Crystal	Symmetry	System	Theory	Volume [Å3/atom]	experimental value
ordered Na0.5Li2.5P	#156	-	DFT-PBEsol	16	-
ordered Cd0.5Zn0.5S0.5Se0.5	#156	-2.4% uniaxial strain along [0001]	DFT (r2SCAN)	24	-
ordered ZnS0.5Se0.5	#115	-	MACE-MPA-0 (machine-learned potential)	22	-
magnesium germanium nitride (MgGeN2)	#160	at 5 GPa	DFT-PBE	12	-
Sr2HfRuO6	#87	-	DFT-PBE	13	-
manganese aluminum (MnAl)	#123	-	DFT-PBEsol	13	-
beta-SnS	Cmcm	-	rev-vdW-DF2	24	SnS (Pnma): volume 24.19 Å³/atom (diffraction)
VNb2TaO8	#10	-1% biaxial strain in the (100) plane	MACE-MPA-0 (machine-learned potential)	12	-
ordered Sn0.25Ge0.75O2	#65	-1.5% uniaxial strain along [001]	DFT-PBE	10	-
Ru3Cu2NiAl6	#65	-2.4% uniaxial strain along [010]	DFT (r2SCAN)	13	-
BaAl4	I4/mmm	-0.75% uniaxial strain along [001]	BLYP	25	-
AlB3N4	#25	-	r²SCAN+D3(BJ)	10	-
Ga2AlP3	#8	Cm order with 44% unlike pairs	DFT (LDA)	20	-
hexaindium heptasulfide (In6S7)	#11	-	DFT-PBEsol	23	volume 22.86 Å³/atom (diffraction)
PtNi	R-3m	-	DFT-PBEsol	13	-
Ta4CN	#147	-	DFT-PBEsol	13	-